First-principles data

crystal	space group	case	method	remark	theoretical E_gap [eV]	observed
ZrTiGe2	R-3m	+1.6% uniaxial strain along [0001]	rev-vdW-DF2	-	0.00	-
trigonal CdHgZnTe3	P3m1	-1.2% biaxial strain in the (0001) plane	optB88-vdW	doubtful: the gap is so narrow that the bands may be crossed or inverted	0.04	-
cubic SrB6	Pm-3m	-	r²SCAN	-	0.00	band gap 1.15 eV (cubic hexaboride, single crystal, ARPES)
cubic Au2Zn	Fd-3m	on the lattice of Au2Pb	WC	-	0.00	-
BiI3	-	sheet	PBEsol	-	2.57	-
tetragonal ZrMoO5	I4mm	at 12 GPa	HSE06@PBE	-	3.00	-
cinnabar HgTe	-	-	HSE06@PBE	-	1.15	HgTe (zincblende, F-43m): band gap 0.0 eV (298 K, zero-gap, direct)
InSb-I	-	+1.2% uniaxial strain along [111]	HSE06	-	0.00	unstrained InSb (sphalerite, F-43m): band gap 0.18 eV (at Γ)
rhombohedral CdSnS2	R3m	+0.75% uniaxial strain along [1-100]	PBE0@PBE	-	1.16	-
α-NbPd3	-	-	SCAN	-	0.00	-
monoclinic Ge3Si3N8	Pm	-	mBJ	-	4.45	-
hexagonal Sc2TaSbN4	P-6m2	-	MS2	-	0.00	-
zincblende ZnS	-	-	GW (G0W0@PBE)	-	3.37	band gap 3.8 eV (sphalerite, p-type)
Ca2CdZnSe4	P4/mmm	-	PBEsol	-	0.00	-
Hf2Ni2Sn	P4/mbm	+2.25% uniaxial strain along [100], other dimensions held	MS2	-	0.00	-
tetragonal ScInN2	P4/mmm	+0.5% uniaxial strain along [110]	GW (G0W0@PBE)	-	0.92	-